Cd2Sn2SSe3 [R3m], neutral Cd interstitial, 32-atom cell by LDA => largest shift of a host atom 0.942 Å
vacancy-ordered double perovskite Cs2PtBr6 [Fm-3m] by PBEsol => calculated band gap 1.27 eV; vs expt.: optical gap = 1.88 eV (powder)
Pb<sub>4</sub>Zr<sub>2</sub>TiSnO<sub>12</sub> [I4mm] by MACE-MPA-0+D3(BJ) (machine-learned potential) => energy of formation -2.34 eV/atom
diamond cubic Si [Fd-3m], substitutional B impurity (BSi), site fraction 1/54 by PBE => substitution energy 0.85 eV
ScBiO<sub>2</sub>Se [Cmcm] by PBE => energy of formation -1.87 eV/atom
CuAl<sub>5</sub> [P2/m] by PET-MAD-S 1.6 (machine-learned potential) (remark: without LO-TO splitting) => top optical phonon 377 cm-1
Hf3SnSe8 [P-3m1], neutral Se vacancy (next to 3 Hf), 36-atom cell, from the pure elements by r2SCAN+D3(BJ) => defect formation energy 2.20 eV
alpha-Al2O3 [R-3c], (0001) surface, 10.8 Å film by SevenNet-l3i5 (machine-learned potential) => surface energy 1.54 J/m2; vs expt.: Al2O3 (R-3c): mean surface energy = 1 J/m² (from equilibrium with liquid nickel, sessile drop)